First-principles data

| formula | space group | case | lab value | theory | remark | formation energy [eV/atom] |
|---|---|---|---|---|---|---|
| Ti2WSi6 (titanium tungsten silicide) | #21 | - | - | PET-MAD-S 1.6 (machine-learned potential) | - | -0.4 |
| rock salt InN | - | - | InN (wurtzite, P63mc): formation enthalpy = -4.6 kcal/mol (298 K) | PET-MAD-S 1.6 (machine-learned potential) | - | 0.0 |
| Hf8C5 (hafnium carbide) | #166 | - | - | r2SCAN meta-GGA | doubtful: it includes the strain energy of another functional's geometry | -0.9 |
| LaGe2TaO8 | I-4m2 | - | - | GGA-PBEsol | - | -2.3 |
| Ge3As4 | #215 | - | - | PBE+D3(BJ) | - | 0.0 |
| CsKNaAlH6 | #216 | - | - | GGA-PBEsol | - | -0.3 |
| ordered Sn0.25Si0.25Ge0.5O2 | #2 | - | - | GGA-PBEsol | - | -2.0 |
| Sc2YInO6 (scandium yttrium indium oxide) | #146 | - | - | SevenNet-l3i5 (machine-learned potential) | - | -3.0 |
| Hf2ZrW2N5 (hafnium zirconium tungsten nitride) | #44 | - | - | DFT-LDA | - | -1.7 |
| RuCuBC | #38 | - | - | GGA-PBEsol | - | 0.4 |
| intermetallic FePd | #187 | - | - | MACE-MPA-0 (machine-learned potential) | - | 0.0 |
| ZrGeO4 | #31 | - | - | GGA-PBE | doubtful: it includes the strain energy of another functional's geometry | -2.4 |
| ScSbGe2Se5 | P3m1 | - | - | PBE+rVV10L | - | -0.6 |
| Li4CaMgSi2 | R3m | - | - | r2SCAN+D4 | doubtful: it includes the strain energy of another functional's geometry | -0.3 |
| CuGaO2 (copper gallium oxide) | #160 | freestanding sheet, layer number N = 1 | - | rev-vdW-DF2 | - | -1.2 |
| Ruddlesden–Popper Cs2CdCl4 | I4/mmm | - | formation enthalpy = -1326 kJ/mol (powder, 298.1 K, solution calorimetry) | GGA-PBE | - | -1.7 |